First-principles data

sphalerite-type cadmium telluride by PBEsol+D3(BJ) -> V/N 33.5 Å³ per atom [expt.: volume = 34.01 Å³/atom (diffraction)]